First-principles data

* CuAu-ordered Ga2PAs (P-4m2, tetragonal), biaxially strained by -3% in the (001) plane: HSE06 hybrid DFT calculated lowest direct bandgap 2.133 eV; vs lab value: GaP0.5As0.5 (alloy, F-43m): smallest direct gap 2.04 eV (polycrystal, 1e+17 carriers per cm³, 300 K, electroreflectance)
* BN (Fmm2, orthorhombic), biaxially strained by -0.5% in the (010) plane: DFT-LDA calculated lowest direct bandgap 4.489 eV; vs lab value: BN (hexagonal layered, P63/mmc): smallest direct gap 6.36 eV (film, 300 K, photocurrent excitation spectroscopy)